Within GGA-PBEsol, PtNiGeSi [Pmm2] is found to have an atomic volume of 13.7 Å³/atom.
Hf2NbC3 [P-3m1] was studied in HSE06 hybrid DFT, where its atomic volume equals 12.0 Å³/atom.
rubidium tellurite [P321] was studied in GGA-PBEsol, where its atomic volume equals 22.6 Å³/atom. Experimentally, Rb2TeO3 (C2/m) has a volume of 22.73 Å³/atom (diffraction).
Within r2SCAN meta-GGA, Hf7ZrO4 [Cm] is found to have an atomic volume of 15.3 Å³/atom.
Y4InGa3Se2 [Pm] was studied in GGA-PBEsol, where its atomic volume equals 22.3 Å³/atom.
TiSTe [C2/m] was studied in DFT-LDA, where its atomic volume equals 22.6 Å³/atom.
WRu2Ni [P4/mmm] (uniaxial [001] strain of +1%) was studied in HSE06 hybrid DFT, where its atomic volume equals 13.1 Å³/atom.
NaSbTe2 [R3m] was studied in r2SCAN meta-GGA, where its atomic volume equals 32.3 Å³/atom.